We ran DFT-r2SCAN on the TiV2 (10-10) surface in P6_3/mmc, hexagonal (4.3 Å thin film) and found that its mean distance to the nearest neighbour is 2.513 Å, its distance between the film's outermost nuclei is 2.778 Å and its shortest distance between two atoms is 2.384 Å.
When the MnPt6Ni5 (001) surface in P2/m, monoclinic (12.9 Å thin film) is calculated with DFT-PBEsol, the surface energy is 2.0 J/m2.
When the UIrSn (10-10) surface in P-62m, hexagonal (6.3 Å thin film) is calculated with DFT-r2SCAN, the magnetic moment is 0.8 μB/atom.
When the ScZr2Ni2 (100) surface in P4/mbm, tetragonal (3.6 Å thin film) is calculated with DFT-HSE06, the work function is 3.4 eV.
When Rh8Cu in I4/mmm, tetragonal is calculated with SevenNet-l3i5 (machine-learned potential), the lowest optical phonon at the zone centre (negative if imaginary) is 110.5 cm⁻¹.
When the tetragonal GeP (110) surface (5.0 Å thin film) is calculated with DFT-PBEsol, the computed band gap is 0.0 eV. Experimentally, bulk GeP (C2/m) has a band gap of 0.9 eV.
We ran DFT-PBEsol on a substitutional W impurity at the Ti site (site 2 of 2) in ZrTi4N2 in R-3m, rhombohedral (1 out of 16) and found that its substitution energy is 1.6 eV.
We ran r2SCAN+rVV10 on a substitutional As impurity at the S site (next to 3 Pt) in ZrPt2S2Se4 in P3m1, trigonal (doped with 25% arsenic) and found that its density of states within about 0.4 eV of the Fermi level is 0.217 states/eV per atom.
We ran optB88-vdW on a neutral S vacancy (next to 3 Sn) in NbSn2S4Se2 in C2/m (27-atom cell) and found that its density of states within about 0.4 eV of the Fermi level is 0.284 states/eV per atom.
We ran PET-OMat-S (machine-learned potential) on a neutral missing C atom (site 1 of 2) in TaNb2CN2 in P3m1, trigonal (48-atom cell, μi = μi(pure element)) and found that its formation energy is 1.1 eV.
When a substitutional Sn impurity at the Ga site in Ir3Ga2Al in P4/mmm, tetragonal (1 out of 8) is calculated with AM05 (remark: doubtful: it includes the strain energy of another functional's geometry), the substitution energy is 1.3 eV.
When a neutral Hf self-interstitial in MgHfNi2Bi2 in Fdd2, orthorhombic (24-atom cell, μi = μi(pure element)) is calculated with r2SCAN+rVV10 (remark: doubtful), the formation energy is 3.2 eV.